DFT results

formula & space group & system & functional & volume [Å³ per atom] & experiment \\
\hline
S$_{2}$Se$_{4}$Ti$_{3}$ & P3m1 & under biaxial strain of +1% in the (0001) plane & rVV10 & 21.8 & - \\
CdMg$_{5}$O$_{8}$Zn$_{2}$ & P4/mmm & - & PBEsol & 10.1 & - \\
AlAsPSb & P$\bar{4}$m2 & - & PET-MAD-S 1.6 (machine-learned potential) & 26.1 & - \\
Cu & Im-3m & - & r²SCAN & 11.5 & Cu (Fm-3m): volume 11.81 Å³/atom (diffraction) \\
CsCl-type AlCo & - & - & r2SCAN+rVV10 & 11.2 & - \\
BaGaN & P4/nmm & - & LDA & 20.6 & - \\
Ga$_{4}$HfSc$_{3}$Ta$_{4}$ & I4mm & uniaxial [100] strain of -4.5% & SevenNet-0 (machine-learned potential) & 19.2 & - \\
AlSi$_{2}$Y$_{2}$ & Immm & - & HSE06 & 20.2 & volume 20.17 Å³/atom (diffraction) \\
CaClMgSb & R$\bar{3}$m & - & r2SCAN+D3(BJ) & 26.7 & - \\
BrCaNSr & R$\bar{3}$m & - & revTPSS & 22.5 & - \\
YTe & P4/nmm & - & PBEsol & 27.9 & YTe (Fm-3m): volume 28.57 Å³/atom (diffraction) \\
F$_{2}$NaSe$_{2}$ & C2/m & - & r²SCAN & 18.5 & - \\